At the r²SCAN level, Lu<sub>3</sub>C<sub>2</sub> (P-3m1, No. 164) shows a ρ of 9.609 g/cc, a mean nearest-neighbor separation of 2.353 Å, a lattice parameter a of 3.513 Å, a lattice parameter c of 8.873 Å and a first-shell ⟨d⟩ at the Lu site of 2.424 Å.
At the r²SCAN level, cadmium tin nitride (I-42d, No. 122) (same cell size and shape as CdGeN<sub>2</sub>) shows a mean nearest-neighbor separation of 2.010 Å and a ⟨d⟩ from the Sn site to its 4 NNs of 1.971 Å.
At the GGA-PBEsol level, BaNiCuSi (P6<sub>3</sub>mc, No. 186) (remark: without LO-TO splitting) shows an ω<sub>max</sub>(Γ) of 350 cm-1.
At the r²SCAN level, InSiCN (P3m1, No. 156) shows a theoretical E<sub>g</sub>^dir of 1.929 eV.
According to GGA-PBEsol, Ca<sub>2</sub>Rh<sub>3</sub>Pt<sub>2</sub>B<sub>4</sub> (Fmmm, No. 69) has a compression modulus of 169 GPa.
According to HSE12s+SOC, BaPdZn<sub>2</sub> (R-3m, No. 166) ((0001)-plane biaxial strain: +3.6%) has a theoretical E<sub>gap</sub> of 0.00 eV.
According to HSE06, ordered Al<sub>0.25</sub>Ga<sub>0.75</sub>N (Pmm2, No. 25) has a volume of 11.1 Å³ per atom.
According to PET-OMat-S (machine-learned potential), GaB<sub>2</sub>N<sub>2</sub>P (I-4m2, No. 119) ((001)-plane biaxial strain: +1.2%) has a volume of 9.9 Å³ per atom.
At the SOGGA11 level, K<sub>3</sub>AuSeS (R3c, No. 161) shows a direction-averaged optical dielectric constant of 3.367, an orientationally averaged refractive index in the long-wavelength limit of 1.835 and a birefringence (n<sub>e</sub> − n<sub>o</sub>) of 0.297.
According to MS1, CaPtGa<sub>6</sub> (P4/mmm, No. 123) has a theoretical E<sub>gap</sub> of 0.00 eV.
According to HSE06, CdAu<sub>2</sub>Sn (Pm, No. 6) has a theoretical E<sub>gap</sub> of 0.00 eV.
Experimentally, Li2ZnBr4 (Pnma) has a volume of 24.79 Å³/atom (diffraction). According to SevenNet-l3i5 (machine-learned potential), Li2ZnBr4 (I-4) has a volume of 28.7 Å³ per atom.